Calculated properties

When monoclinic ruthenium diselenide (RuSe₂) (C2/m) is calculated with HSE06, the calculated band gap energy E_g of the free-standing monolayer is 1.68 eV.

We ran r²SCAN on rhombohedral perovskite CuLaO₃ and found that its atomic volume is 11.5 Å3/atom. In experiments on it, the volume is 11.54 Å³/atom (diffraction).

We ran r²SCAN on the (311) surface of ZrAuIn (F-43m) (ending in half a plane of Au over Zr, from the bulk band edges) and found that its ionisation energy is 3.87 eV.

When F substituting for Te in rhombohedral GeRhTe₃ (R3̄) is calculated with r2SCAN+rVV10 with HSE06 band edges (remark: further charges may be stable), the ZPL position for electron capture by a center of charge 0 is 0.30 eV and the structural relaxation energy after a defect of charge 0 captures an electron is 0.34 eV.

We ran r2SCAN with HSE06 band edges on an O monovacancy in monoclinic BiLaO₄ (C2/c) (Wyckoff site 8f, x = 0.16, y = 0.29, z = 0.66, chemical potentials fixed by the decomposition phases) (remark: further charges may be stable) and found that its defect formation energy at mid-gap is 0.71 eV.

We ran r2SCAN with HSE06 band edges on La on Ca's site in CaSc2TiO6 (R3) (remark: further charges may be stable) and found that its number of unpaired electrons in the +1 charge state is 0.00 and its number of unpaired electrons in the 0 charge state is 1.

When Fe substituting for Cd in orthorhombic CdHgS₂ (Pmn2₁) is calculated with HSE06, the (0/+) level relative to the valence band maximum is 0.54 eV and the (0/+) level's depth below the conduction band minimum is 0.70 eV.

We ran HSE06 on Mg on Al's site in Al2SiTe (I-42d) (remark: further charges may be stable) and found that its (-/0) level relative to the valence band maximum is 0.52 eV and its (-/0) level's depth below the conduction band minimum is 1.07 eV.

When interstitial Cu in MoO3 (P63/m) (in equilibrium with the phases into which the crystal would decompose) is calculated with r2SCAN with HSE06 band edges (remark: further charges may be stable), the defect formation energy at mid-gap is 0.81 eV.

When rhombohedral SbSe₃Sn (R3m) is calculated with r2SCAN+rVV10, the single-layer strain on separation from the parent crystal is -0.6 %, the center-to-center distance between adjacent layers in the bulk is 9.58 Å and the minimum interlayer atom–atom distance is 3.58 Å.

When B substituting for Be paired with F substituting for O in wurtzite beryllium monoxide (P6₃mc) is calculated with r²SCAN (remark: B_Be–F_O can rearrange into a lower defect), the lowest energy found relative to the nearest-neighbour configuration for defects 2.72 Å apart in charge state +2 is -0.27 eV, the lowest energy found relative to the nearest-neighbour configuration for defects 3.15 Å apart in charge state +2 is -0.36 eV, the lowest energy found relative to the nearest-neighbour configuration for defects 3.16 Å apart in charge state +2 is -0.35 eV and the lowest energy found relative to the nearest-neighbour configuration for defects 3.83 Å apart in charge state +2 is -0.45 eV.

When Cl on O's site in clinopyroxene ZnSiO3 (C2/c) (site 8f at 0.12 0.26 0.13) is calculated with r2SCAN with HSE06 band edges, the ZPL (h⁺ capture at q = 0) is 4.80 eV, the relaxation energy for hole capture in charge state 0 is 1.34 eV, the average phonon energy for hole capture in charge state 0 is 55 meV, the lower limit of the Huang-Rhys parameter for hole capture at q = 0 is 24.3, the classical barrier for nonradiative hole capture in charge state 0 is 2.25 eV and the emission peak energy for radiative hole capture in charge state 0 is 3.47 eV.

We ran HSE06 on Mg substituting for Hf paired with an O monovacancy in monoclinic hafnium(IV) oxide (P2₁/c) and found that its metastable (0/+) level relative to the valence band maximum is 0.72 eV and its metastable (0/+) level's depth below the conduction band minimum is 4.97 eV.

When WMo5Al2 (P-4m2) is calculated with r²SCAN, the formation energy from the elements is -0.23 eV atom⁻¹.

When Mg substituting for In in pyrochlore indium digermanate is calculated with r2SCAN with HSE06 band edges (remark: further charges may be stable), the PL band width W(300 K) for electron capture by the 0 state is 0.64 eV.

When a neutral Zn vacancy in ZnSiSb2 (I-42d) (Zn-rich) is calculated with r2SCAN+rVV10, the energy of formation with atoms fixed at their unrelaxed positions is 1.96 eV and the change in total magnetization is 0.0 μB.

We ran r²SCAN on the (100) surface of monoclinic Cd₂O₁₄P₄Si (C2/c) (terminated by Cd over O) and found that its perpendicular relaxation of the outermost cadmium atoms away from the slab's central plane is -0.90 Å.

When the (101) surface of orthorhombic Rb₂Se₅ (P2₁2₁2₁) (terminated by Se over Se, Se and RbSe) is calculated with r2SCAN+rVV10, the γ_surf is 0.26 J m-2.

We ran r²SCAN on the (101) surface of FeAl3 (P42/mnm) (ending in half a plane of Al over Fe, from the bulk band edges) and found that its ionisation energy is 4.61 eV.

We ran r2SCAN with HSE06 band edges on a B monovacancy in hexagonal AsBBa₃O₃ (P6₃/mmc) (remark: further charges may be stable) and found that its PL band width W(300 K) for electron capture by the -2 state is 0.42 eV.

When a random alloy of SrZr0.25Hf0.75O3 (Pnma) is calculated with r²SCAN, the ⟨d_NN(Zr–O)⟩ is 2.10 Å and the ⟨d_NN(Hf–O)⟩ is 2.08 Å.

We ran HSE06 on CuTe2Br (P21/c) and found that its calculated band gap energy E_g of the free-standing monolayer is 1.87 eV.

When an O self-interstitial in monoclinic strontium gallate (SrGa₂O₄) (P2₁) is calculated with r2SCAN with HSE06 band edges, the number of unpaired electrons in the +2 charge state is 2, the number of unpaired electrons in the +1 charge state is 1, the number of unpaired electrons in the 0 charge state is 0.00, the number of unpaired electrons in the -1 charge state is 1 and the number of unpaired electrons in the -2 charge state is 0.00.

When a Ga antisite on the vanadium site in monoclinic gallium orthovanadate (GaVO₄) (C2/m) is calculated with r2SCAN with HSE06 band edges (remark: further charges may be stable), the PL band width W(300 K) for electron capture by the -1 state is 0.63 eV.

When interstitial H in rhombohedral B4C (R-3m) (in the growth that favours it most) is calculated with r2SCAN with HSE06 band edges, the formation energy at the VBM for charge state +1 is 0.32 eV and the formation energy at the VBM for charge state 0 is 2.68 eV.

When S substituting for O paired with a K interstitial in α-quartz silicon(IV) oxide (P3₂21) is calculated with HSE06 (remark: S_O–K_i(+1) is lower with its parts further apart), the M_tot (q = +1) is 0 μB.

When a random alloy of NiFeB (I4/mcm) is calculated with r²SCAN, the formation energy from the elements is -0.23 eV atom⁻¹.

When the (101) surface of Sr2FeMoO6 (I4/m) (ending in half a plane of Fe over O) is calculated with r²SCAN, the site-projected magnetic moment of the outermost Fe atoms is 3.01 μB.

When the (170) surface of BaSrGa3 (Cmcm) (ending in Ga over Ga and BaGa) is calculated with r²SCAN, the workfunction is 3.02 eV.

When the (110) surface of Cr (Im-3m) (ending in Cr over Cr) is calculated with r²SCAN, the perpendicular relaxation of the outermost chromium atoms away from the slab's central plane is -0.01 Å.

When tetragonal As₄GeSnZn₂ (I4̄) is calculated with r²SCAN, the NN Ge–As separation is 2.45 Å, the NN Zn–As separation is 2.45 Å and the NN Sn–As separation is 2.61 Å.

We ran HSE06 on a random substitutional alloy of YP₀.₂₅V₀.₇₅O₄ (I4₁/amd) and found that its calculated bandgap is 4.60 eV.